First-principles data

r2SCAN predicts that Hf2FeIr3 in Cmmm (-0.75% uniaxial strain along [001]) has a density of states within about 0.2 eV of the Fermi level of 0.497 states/eV per atom, a spin polarisation near the Fermi level of -33.63 % and a largest spin moment on one atom of 2.711 μB. Experimentally, unstrained Ir (Fm-3m) has a band gap of 0 eV (a metal, no gap). LDA gives fcc Ir (biaxial ε_∥ = +3%, (110) plane) a calculated band gap of 0.00 eV. PBEsol gives HfAu4 in I4/m a formation energy of -0.45 eV/atom. r2SCAN gives BeMg₃S₂Te₂ in R3m, no. 160 a formation energy of -1.17 eV/atom. r²SCAN+D3(BJ) gives CH₃SiNO in Pnma, no. 62 a volume of 12.2 Å³/atom. DD-RSH-CAM gives K₂CaSnO₄ in P2/m, no. 10 a calculated smallest direct gap of 5.245 eV. MACE-MPA-0 (machine-learned potential) gives Ni₂Se₃ in P2₁/m, no. 11 a lowest optical phonon at the zone centre (negative if imaginary) of 61.15 cm⁻¹. HSE06 gives FeNi4Zn2Sn in P4/mmm (remark: not the ground state) a density of states within about 0.2 eV of the Fermi level of 0.287 states/eV per atom, a spin polarisation near the Fermi level of -22.08 % and a largest spin moment on one atom of 3.482 μB. PBEsol+DMFT gives MgCr₂Cl₆ in C2/m, no. 12 a calculated band gap of 1.87 eV. rVV10 predicts that SrSb₄O₆Br₂ in I4/mmm, no. 139 (biaxial ε_∥ = -0.75%, (001) plane) has a volume of 18.5 Å³/atom. PBEsol+DMFT predicts that Mn₅InAl₄ in P4/mmm, no. 123 has a largest lasting moment of a d shell in the paramagnet of 2.686 μB and a largest instantaneous moment of a d shell of 3.050 μB. HSE06+D3 gives TeAsI in C2/m, no. 12 a lattice constant a of 14.08 Å, a lattice constant b of 4.037 Å, a lattice constant c of 9.139 Å, a density of 5.690 g/cm³, a mean distance to the nearest neighbour of 2.767 Å and a β of the conventional cell of 132.3 °. PET-OMat-S (machine-learned potential) predicts that CaPt₃B in P4mm, no. 99 has a bulk modulus of 155 GPa. optB86b-vdW gives PtPdAuGa in P4mm a formation energy of -0.40 eV/atom. HSE06 predicts that Sc₂PdSi₂ in C2/m, no. 12 (+2.4% uniaxial deformation along [001], cell otherwise fixed) has an energy relative to the unstrained cell of 6.087 meV/atom and a uniaxial stress, positive in tension of 4.596 GPa. HSE06 gives ZnS in Pm-3m a density of states within about 0.2 eV of the Fermi level of 0.381 states/eV per atom and a mean Fermi velocity of 7.879 10⁵ m/s. evGW@r²SCAN gives monoclinic Ag₂CO₃ (+2% axial strain in the [001] direction) a calculated smallest direct gap of 3.661 eV. mBEEF gives Cs₆RbKHg₄P₄ in Cm, no. 8 (remark: doubtful: it includes the strain energy of another functional's geometry) a formation energy of -0.33 eV/atom. B3LYP predicts that Mg₅Ni₃O₈ in R3̄m, no. 166 (collinear up-up-down state) has a calculated band gap of 4.63 eV. HSE06+D3(BJ) gives S₂As₂O₉ in P2₁/c, no. 14 (P = 1 GPa) (remark: doubtful) a hole mass (harmonic mean over directions) of 2.030 m_e. WC gives La2Ni4CoSi3 in P-4m2 a net magnetic moment of 0.22 μB/atom. PBEsol gives Ca₂SiS₄ in P2₁/m, no. 11 a formation energy of -1.55 eV/atom. MACE-MPA-0 (machine-learned potential) predicts that V₂RhAuNi₈ in P4̄m2, no. 115 has a bulk modulus of 221 GPa. When CS2 (phase not stated) at ambient pressure is measured, the density is 1.5539 g/cm³ (157.5 K). HSE06+D3 predicts that CS₂ in P4₂/mnm, no. 136 (P = 4 GPa) has a lattice constant a of 4.766 Å, a lattice constant c of 5.509 Å, a density of 2.020 g/cm³, a mean distance to the nearest neighbour of 1.535 Å and a mean distance from the S site to its first shell of neighbours of 1.535 Å. r2SCAN predicts that Pd₃PtNi₆ in Cm, no. 8 (Cm site ordering, fraction of unlike pairs = 36%) has a volume of 12.6 Å³/atom. PBEsol+DMFT gives CoRh in P4/nmm, no. 129 a largest lasting moment of a d shell in the paramagnet of 0.865 μB, a largest instantaneous moment of a d shell of 1.674 μB and a mass enhancement of the quasiparticles of 2.117. Experimentally, Al0.5In0.5P (alloy, F-43m) has a smallest direct gap of 2.69 eV (film, 5 K). GW (G0W0 from PBE) predicts that InAlP2 in P-4m2 (+1% uniaxial strain along [001]) has a calculated smallest direct gap of 2.465 eV. r²SCAN+D3(BJ) gives C₁₀H₈I₂N₂Pt in C2/c, no. 15 (P = 6 GPa) (remark: doubtful) a mean electron effective mass of 2.48 m_e. HISS gives CaGaAsO in P6₃mc, no. 186 ([0001], [11̄00] shear strain component = +2.25%) a calculated smallest direct gap of 3.046 eV, a hole mass (harmonic mean over directions) of 0.240 m_e, an energy relative to the unstrained cell of 0.940 meV/atom and a shear stress of 0.705 GPa. WC gives CsGeN in P4/nmm, no. 129 (remark: doubtful: the cells may differ in a second way, such as a distortion that only some of them made, so their differences needn't come from the stated change) a mean electron effective mass of 1.59 m_e. r2SCAN gives a nanosheet of Pb₂SSe (remark: doubtful) a mean electron effective mass of 0.16 m_e. When Kr (solid, Fm-3m) is measured, the density is 2.8 g/cm³. HSE06+D3 gives Kr in Im3̄m, no. 229 a density of 2.465 g/cm³, a mean distance to the nearest neighbour of 4.186 Å, a lattice constant a of 4.833 Å and a mean distance from the Kr site to its 8 nearest neighbours of 4.186 Å.